Calculated properties

tetragonal Al₄MgO₈Zn (No. 119), tin substituting for aluminum, 1 in 8 by DFT-PBEsol → calculated largest energy gap near the Fermi level 2.996 eV, calculated E_LUMO − E_HOMO 0.000 eV
ZnSb2O4 (P42/mbc), Cd substituting for Zn, 1 in 4 by DFT-HSE06 → calculated largest energy gap near the Fermi level 3.751 eV, calculated E_LUMO − E_HOMO 3.751 eV
W3MoO12 (P4) by MS2 → calculated largest energy gap near the Fermi level 0.527 eV, calculated E_LUMO − E_HOMO 0.527 eV
tetragonal AgAlTe₂ (No. 122), mercury substituting for silver, 12.5% Hg by DFT-HSE06 (remark: doubtful) → calculated largest energy gap near the Fermi level 0.979 eV, net spin magnetisation per cell 1 μB; vs lab value: undoped AgAlTe2 (I-42d): band gap 2.35 eV
monoclinic Al₂As₄Ga₃Sb (No. 8), cadmium substituting for gallium (site 1 of 3), 1 in 9 by r²SCAN+rVV10 → calculated largest energy gap near the Fermi level 0.297 eV, calculated E_LUMO − E_HOMO 0.000 eV
Y2TaNbO8 (C2), neutral O interstitial, 24-atom cell by DFT-PBEsol → calculated largest energy gap near the Fermi level 3.296 eV, calculated E_LUMO − E_HOMO 3.296 eV
Sc7AlN8 (C2/m) by DFT-r2SCAN → calculated largest energy gap near the Fermi level 0.464 eV, calculated E_LUMO − E_HOMO 0.464 eV
Zn4S3Se (Amm2), neutral Se vacancy, 48-atom cell by DFT-PBE → calculated largest energy gap near the Fermi level 1.648 eV, calculated E_LUMO − E_HOMO 1.648 eV
Ge3Si3N8 (Pm) by HSE06@PBE → calculated largest energy gap near the Fermi level 4.466 eV, calculated E_LUMO − E_HOMO 4.466 eV
Mg3Cd3S5Se (P3m1), neutral Se-on-S antisite (site 2 of 5), 36-atom cell by DFT-PBE → calculated largest energy gap near the Fermi level 1.558 eV, calculated E_LUMO − E_HOMO 1.558 eV
trigonal Ga₈S₃Se₅ (No. 156) by PBE0@PBE → calculated largest energy gap near the Fermi level 2.295 eV, calculated E_LUMO − E_HOMO 2.295 eV
tetragonal HfO₈Si₂Zr (No. 119), boron substituting for silicon (site 1 of 2), 1 in 6 by DFT-PBEsol → calculated largest energy gap near the Fermi level 4.478 eV, calculated E_LUMO − E_HOMO 0.156 eV
InAl4P3As2 (Cm), neutral P vacancy (site 3 of 3), 30-atom cell by DFT-HSE06 → calculated largest energy gap near the Fermi level 0.948 eV, calculated E_LUMO − E_HOMO 0.000 eV
β′-MoO₃ (No. 14) by DFT-PBEsol → calculated largest energy gap near the Fermi level 1.351 eV, calculated E_LUMO − E_HOMO 1.351 eV; vs lab value: MoO3 (α, orthorhombic): band gap 3.0 eV (bulk, approximate value)
orthorhombic O₅Ta₂ (No. 65), nitrogen substituting for oxygen (site 3 of 3), 10% N by HSE06@PBE (remark: doubtful) → calculated largest energy gap near the Fermi level 2.377 eV; vs lab value: O5Ta2 (phase not stated): band gap 4.0 eV (n-type)
CdI2-type GeI2 (P-3m1), Mg substituting for Ge, 1 in 9 by HSE06@PBE → calculated largest energy gap near the Fermi level 2.695 eV, calculated E_LUMO − E_HOMO 2.695 eV; vs lab value: undoped GeI2 (P-3m1): band gap 2.59 eV (optical measurement)